DFT results

Formula; Space group; Case; Method; Result; expt.
MgGa2Te4; I-4, tetragonal; -; DFT-PBEsol; "a-axis lattice constant 6.119 Å; unit-cell parameter c 11.75 Å; theoretical density 5.088 g/cm³; average distance from each atom to its closest neighbor 2.655 Å; average distance between Te and its 3 nearest neighbours 2.689 Å"; -
Hf4ZrS9Te; P3m1, trigonal; -; r²SCAN+D3(BJ); "a-axis lattice constant 3.665 Å; unit-cell parameter c 29.89 Å; theoretical density 5.831 g/cm³; average distance from each atom to its closest neighbor 2.567 Å"; -
RuB2-type OsB2; -; P = 1.5 GPa; DFT-r2SCAN; "a-axis lattice constant 2.871 Å; cell length b 4.678 Å; unit-cell parameter c 4.069 Å; theoretical density 12.88 g/cm³; average distance from each atom to its closest neighbor 1.934 Å; minimum distance from B to its nearest neighbors 1.819 Å"; "OsB2 (Pmmn): a = 2.873 Å (powder XRD, on the paper's own axes); OsB2 (orthorhombic, Pmmn) at ambient pressure: density = 12.83 g/cm³ (theoretical density)"
NaCl-type ZnSe; -; -; DFT-r2SCAN; "a-axis lattice constant 5.316 Å; theoretical density 6.381 g/cm³; average distance from each atom to its closest neighbor 2.658 Å; minimum distance from Se to its nearest neighbors 2.658 Å; maximum distance from Se to its first-shell neighbors 2.658 Å"; ZnSe (F-43m): density = 5.26 g/cm³ (theoretical density)
SrIrCuZn; R3m; -; DFT-r2SCAN; "a-axis lattice constant 4.321 Å; unit-cell parameter c 15.75 Å; theoretical density 7.995 g/cm³; average distance from each atom to its closest neighbor 2.608 Å; minimum distance from Sr to its nearest neighbors 2.897 Å; maximum distance from Sr to its first-shell neighbors 3.743 Å"; -
PbMgSSe; P6_3mc, hexagonal; P = 1 GPa; r²SCAN+rVV10; "a-axis lattice constant 4.004 Å; unit-cell parameter c 15.19 Å; theoretical density 5.394 g/cm³; average distance from each atom to its closest neighbor 2.579 Å; avg. NN distance at the Mg site (4 neighbors) 2.486 Å"; -
Cd3ZnTe4; Amm2, orthorhombic; -; DFT-r2SCAN; "a-axis lattice constant 4.550 Å; cell length b 9.121 Å; unit-cell parameter c 12.92 Å; theoretical density 5.656 g/cm³; average distance from each atom to its closest neighbor 2.747 Å; average distance between Cd and its 4 nearest neighbours 2.826 Å"; -
HfTi2SiC4; P3m1, trigonal; under biaxial strain of +1.6% in the (0001) plane; DFT-r2SCAN; "a-axis lattice constant 3.422 Å; unit-cell parameter c 10.41 Å; theoretical density 5.510 g/cm³; average distance from each atom to its closest neighbor 1.991 Å; minimum distance from Si to its nearest neighbors 1.845 Å; maximum distance from Si to its first-shell neighbors 2.038 Å"; -
SrIn2O4; Fd-3m, cubic; -; DFT-r2SCAN; "a-axis lattice constant 9.470 Å; theoretical density 5.963 g/cm³; average distance from each atom to its closest neighbor 2.229 Å"; -
Ag2HgSiSe3Te; Cm, monoclinic; -; DFT-r2SCAN; "a-axis lattice constant 8.533 Å; cell length b 8.376 Å; unit-cell parameter c 7.359 Å; theoretical density 6.187 g/cm³; average distance from each atom to its closest neighbor 2.462 Å; conventional-cell β 124.4 °"; -
CuTiGe; I4/mmm, tetragonal; -; DFT-r2SCAN; "a-axis lattice constant 3.633 Å; unit-cell parameter c 13.14 Å; theoretical density 7.049 g/cm³; average distance from each atom to its closest neighbor 2.545 Å"; -
In3GaAs4; P-4m2, tetragonal; under biaxial strain of +1.5% in the (110) plane; DFT-r2SCAN; "a-axis lattice constant 4.237 Å; unit-cell parameter c 12.21 Å; theoretical density 5.412 g/cm³; average distance from each atom to its closest neighbor 2.595 Å; minimum distance from As to its nearest neighbors 2.516 Å; maximum distance from As to its first-shell neighbors 2.648 Å"; -
SrCaMgGa; F-43m, cubic; -; DFT-PBEsol; "a-axis lattice constant 7.689 Å; theoretical density 3.239 g/cm³; average distance from each atom to its closest neighbor 3.330 Å"; -
In3AlPAs3; Pmm2, orthorhombic; -; DFT-HSE06; "a-axis lattice constant 4.195 Å; cell length b 4.209 Å; unit-cell parameter c 11.89 Å; theoretical density 4.961 g/cm³; average distance from each atom to its closest neighbor 2.551 Å; minimum distance from P to its nearest neighbors 2.434 Å"; -
Y2AsO2; I4/mmm; -; DFT-r2SCAN; "a-axis lattice constant 3.772 Å; unit-cell parameter c 12.78 Å; theoretical density 5.204 g/cm³; average distance from each atom to its closest neighbor 2.437 Å; average distance between As and its 20 nearest neighbours 3.584 Å"; -
Ca2Rh; I4/mcm, tetragonal; -; DFT-PBEsol; "a-axis lattice constant 6.940 Å; unit-cell parameter c 6.158 Å; theoretical density 4.099 g/cm³; average distance from each atom to its closest neighbor 2.969 Å"; -
NbWS4; P2/m, monoclinic; -; rVV10; "a-axis lattice constant 5.751 Å; cell length b 3.317 Å; unit-cell parameter c 6.430 Å; theoretical density 5.763 g/cm³; average distance from each atom to its closest neighbor 2.466 Å; conventional-cell β 108.0 °"; -
Zn2SnSiAs4; I-42m, tetragonal; under biaxial strain of -1.6% in the (001) plane; DFT-HSE06; "a-axis lattice constant 5.619 Å; unit-cell parameter c 11.67 Å; theoretical density 5.204 g/cm³; average distance from each atom to its closest neighbor 2.415 Å; minimum distance from Si to its nearest neighbors 2.363 Å; maximum distance from Si to its first-shell neighbors 2.363 Å"; -
B2NP; P3m1; at 4 GPa; DFT-HSE06; "a-axis lattice constant 2.857 Å; unit-cell parameter c 4.821 Å; theoretical density 3.246 g/cm³; average distance from each atom to its closest neighbor 1.678 Å; minimum distance from N to its nearest neighbors 1.582 Å; maximum distance from N to its first-shell neighbors 1.719 Å"; -
Ag2InGaSeTe3; P1; at 6 GPa; DFT-r2SCAN; "a-axis lattice constant 6.033 Å; cell length b 6.317 Å; unit-cell parameter c 7.023 Å; theoretical density 6.670 g/cm³; average distance from each atom to its closest neighbor 2.530 Å"; -
stannite-type Cu2ZnGeSe4; -; under biaxial strain of -2% in the (001) plane; DFT-r2SCAN; "a-axis lattice constant 5.467 Å; unit-cell parameter c 11.46 Å; theoretical density 5.634 g/cm³; average distance from each atom to its closest neighbor 2.395 Å; minimum distance from Zn to its nearest neighbors 2.455 Å; maximum distance from Zn to its first-shell neighbors 2.455 Å"; "unstrained Cu2ZnGeSe4 (stannite, I-42m): a = 5.61, c = 11.047 Å (300 K); unstrained Cu2ZnGeSe4 (tetragonal stannite, I-42m): density = 5.54 g/cm³ (calculated from X-ray cell)"
InGaZnO4; R3m, rhombohedral; under biaxial strain of -1% in the (11-20) plane; DFT-r2SCAN; "a-axis lattice constant 3.303 Å; unit-cell parameter c 25.55 Å; theoretical density 6.411 g/cm³; average distance from each atom to its closest neighbor 1.975 Å; minimum distance from In to its nearest neighbors 2.174 Å; maximum distance from In to its first-shell neighbors 2.198 Å"; InGaZnO4 (R-3m): density = 6.1 g/cm³ (single crystal, epitaxial film, X-ray reflectivity)
TiSiC2; P-4m2; at 10 GPa; DFT-r2SCAN; "a-axis lattice constant 3.138 Å; unit-cell parameter c 4.551 Å; theoretical density 3.704 g/cm³; average distance from each atom to its closest neighbor 1.910 Å; minimum distance from Si to its nearest neighbors 1.881 Å; maximum distance from Si to its first-shell neighbors 1.881 Å"; -
MgSc2In; Fm-3m, cubic; -; DFT-r2SCAN; "a-axis lattice constant 7.100 Å; theoretical density 4.251 g/cm³; average distance from each atom to its closest neighbor 3.074 Å"; -